First-principles data

With WC, we obtain for InSrP (P3m1, No. 156) a computed E<sub>g</sub>^dir of 0.671 eV.

With rVV10, we obtain for GaIn<sub>3</sub>Se<sub>3</sub>S (R3m, No. 160) an incompressibility of 30 GPa.

With DFT-HSE06, we obtain for AlGeO<sub>3</sub> (P-31m, No. 162) a computed E<sub>g</sub>^dir of 5.039 eV.

Calculations on LuZrTi4Co6 (I4/mmm) with WC (remark: doubtful: it includes the strain energy of another functional's geometry) yield a heat of formation of -0.32 eV/atom.

With r2SCAN+D3(BJ), we obtain for 2H-WSe2 (P63/mmc) (-0.5% uniaxial strain along [11-20]) a length of lattice vector a of 3.298 angstrom, a lattice constant c of 13.08 angstrom, a crystallographic density D<sub>x</sub> of 9.239 g/cm³, a mean nearest-neighbour distance of 2.528 angstrom, a minimum first-shell distance around W of 2.528 angstrom and a longest W–X distance (X = first-shell neighbor) of 2.532 angstrom. As measured, unstrained WSe2 (2H hexagonal, P63/mmc) has a = 3.287, c = 12.983 Å (powder, 300 K, synchrotron XRD). As measured, unstrained WSe2 (hexagonal, P63/mmc) has a density of 9 g/cm³.

Calculations on CuIn<sub>2</sub>Pd<sub>5</sub> (I4/mmm, No. 139) with DFT-r2SCAN yield a crystallographic density D<sub>x</sub> of 10.95 g/cm³, a mean nearest-neighbour distance of 2.780 angstrom, a length of lattice vector a of 5.736 angstrom, a lattice constant c of 7.608 angstrom and an average In-site bond length (12 nearest neighbors) of 2.810 angstrom.

Calculations on SnRu (Pm-3m, No. 221) with PET-OMAD-S (machine-learned potential) yield an incompressibility of 175 GPa.

With OFR2, we obtain for TaW<sub>2</sub> (Cmmm, No. 65) (remark: doubtful: it includes the strain energy of another functional's geometry) a heat of formation of -0.10 eV/atom.